Computed values

Compound; Symmetry; Case; Method; Result; measured
GaInAg2Pt4; #123; under biaxial strain of +1% in the (001) plane; DFT (r2SCAN); "electronic density of states near the Fermi level (within about 0.4 eV) 0.271 states/eV per atom; elastic strain energy 1.315 meV atom⁻¹; mean in-plane stress (negative in compression) 1.570 GPa"; -
Pb7S2SeTe4; #160; -; N12; calculated minimum direct band gap 0.624 eV; -
BaMgAu; P-62m; -; DFT (r2SCAN); ΔHf -0.57 eV atom⁻¹; -
CrCoLi2O4; #12; uniaxial [001] strain of +1.5%, laterally clamped; DFT (PBEsol); "mean nearest-neighbour (NN) spacing 1.967 Å; minimum first-shell coordination distance d_min of O 1.925 Å; d_max from O to its first coordination shell 2.189 Å"; -
orthorhombic CaZrO3; Pnma; -1.6% uniaxial strain along [010]; DFT (r2SCAN); volume per atom 12.8 Å^3/atom; unstrained CaZrO3 (Pnma): volume 12.87 Å³/atom (diffraction)
In4Hg3CdLa4Mg4; #215; -; DFT (r2SCAN); ΔHf -0.48 eV atom⁻¹; -
CdAu5; #189; cell parameters taken from Au5Zn; OFR2; electronic density of states near the Fermi level (within about 0.2 eV) 0.268 states/eV per atom; -
TaTi2C; #194; external pressure of 15 GPa; r2SCAN+SOC; electronic density of states near the Fermi level (within about 0.2 eV) 0.811 states/eV per atom; -